Computed values

rhombohedral ScSbNi2O6 [No. 146], under biaxial strain of -1.5% in the (11-20) plane, other dimensions fixed by r2SCAN+rVV10 (remark: not the ground state) => largest spin moment on one atom 1.671 μB [measured: unstrained ScSbNi2O6 (R3): ordered moment = 1.72 μB (for Ni, 4 K, neutron powder diffraction)]
RaMgPH [P3m1], +1% biaxial strain in the (0001) plane, other dimensions held by HSE06 => lowest optical phonon at the zone centre (negative if imaginary) 115.1 cm⁻¹
Be2ZnHgS4 [P-42m], -0.5% biaxial strain in the (001) plane by HSE06 => theoretical smallest direct gap 2.960 eV, energy relative to the unstrained cell 0.312 meV/atom, mean in-plane stress, positive in tension -0.552 GPa
tetragonal LuNi2B2C [No. 139], under uniaxial strain of +1.5% in the [001] direction by GGA-PBEsol => resistivity at 300 K 40 μΩ cm [measured: unstrained LuNi2B2C (I4/mmm): resistivity = 36 μΩ cm (single crystal, 300 K, dc transport)]
hexagonal Zr2CdZn6 [No. 191] by GGA-PBEsol => formation energy -0.2 eV per atom
Ba2RuRhGe2 [P-4m2] by GGA-PBEsol => volume 25 Å³ per atom
Ta3Ru4Al [Cmmm] by LAK => density of states within about 0.2 eV of the Fermi level 0.697 states/eV per atom
tetragonal Cs2HfBr5I [No. 107] by r2SCANh => theoretical smallest direct gap 3.818 eV
MnP-type VS, ε_biax = +0.5% in the (001) plane by GGA-PBEsol (remark: without LO-TO splitting) => highest zone-center phonon frequency 410 cm⁻¹
SrSiNb2O8 [C2/m] by HSE06 => formation energy -2.8 eV per atom
Ba2AgAuO4 [C2/m], +2.25% shear strain between [100] and [001] by HSE06 => theoretical smallest direct gap 2.308 eV, energy relative to the unstrained cell 0.932 meV/atom, shear stress 0.734 GPa
trigonal Zr3SSe5 [No. 156] by r2SCAN+rVV10 => lowest optical phonon at the zone centre (negative if imaginary) 21.31 cm⁻¹
PtGeSi [Imm2] by r²SCAN => density of states within about 0.2 eV of the Fermi level 0.392 states/eV per atom, mean Fermi velocity 8.968 10⁵ m/s
monoclinic AgZn4 [No. 12] by r²SCAN => volume 15 Å³ per atom
hexagonal TaSnSe2 [No. 187] by r²SCAN => density of states within about 0.2 eV of the Fermi level 0.350 states/eV per atom, mean Fermi velocity 5.555 10⁵ m/s, Drude plasma energy (mean over directions) 4.111 eV, Drude plasma energy (in the basal plane) 4.760 eV, Drude plasma energy (along c) 2.319 eV, resistivity times mean free path, ρλ (mean over directions) 22.05 10⁻¹⁶ Ω m²
monoclinic CsLiTeBr4Cl2 [No. 5] by LAK (remark: doubtful: it includes the strain energy of another functional's geometry) => energy of mixing from CsLiTeCl6 and CsLiTeBr6 in the P312 structure -2.398 meV/atom
orthorhombic TaZr2 [No. 65] by r²SCAN => density of states within about 0.2 eV of the Fermi level 1.707 states/eV per atom, Drude plasma energy (mean over directions) 5.463 eV, resistivity times mean free path, ρλ (mean over directions) 6.422 10⁻¹⁶ Ω m²
triclinic ZnCd3Al4As4O4 [No. 1] by BLYP => theoretical band gap 0.5 eV
Ti2RuSi2 [Immm], +1.6% biaxial strain in the (001) plane by LDA => volume 15 Å³ per atom
hexagonal RbAuI2 [No. 194] by GGA-PBEsol => static dielectric constant 4
rhombohedral Ca2AuO2Br [No. 166] by r²SCAN => formation energy -2.3 eV per atom
MgCd3Te4 [P3m1] by r²SCAN => density 5.183 g/cm³, mean distance to the nearest neighbour 2.826 Å, lattice constant a 4.619 Å, lattice constant c 15.12 Å, mean distance from the Cd site to its 4 nearest neighbours 2.838 Å
monoclinic Sr2AgSn3 [No. 8] by GGA-PBEsol => volume 28 Å³ per atom
rhombohedral AlV3O6 [No. 146] by r²SCAN (remark: not the ground state) => lowest optical phonon at the zone centre (negative if imaginary) -71.03 cm⁻¹
tetragonal Pd3Hg [No. 139] by r²SCAN => volume 16 Å³ per atom
trigonal TiWSSe3 [No. 156] by r2SCAN+D3(BJ) (remark: without LO-TO splitting) => highest zone-center phonon frequency 393 cm⁻¹
monoclinic MgPbSn4Se6 [No. 10], [001], [010] shear strain component = +3.6% by LDA => energy relative to the unstrained cell 4.809 meV/atom, shear stress 1.700 GPa
orthorhombic NiIr3Co4 [No. 21] by HSE06 (remark: doubtful: the cell isn't fully relaxed) => theoretical band gap 0.0 eV
hexagonal Ti4SbN2S [No. 187] by r²SCAN => density of states within about 0.2 eV of the Fermi level 0.475 states/eV per atom
orthorhombic Pb3CdTe3S [No. 47] by r²SCAN => volume 31 Å³ per atom
monoclinic Ba4Au2AsP [No. 10] by r²SCAN => theoretical band gap 0.8 eV
tetragonal MgMnSn [No. 129] by GGA-PBEsol => bulk modulus 61 GPa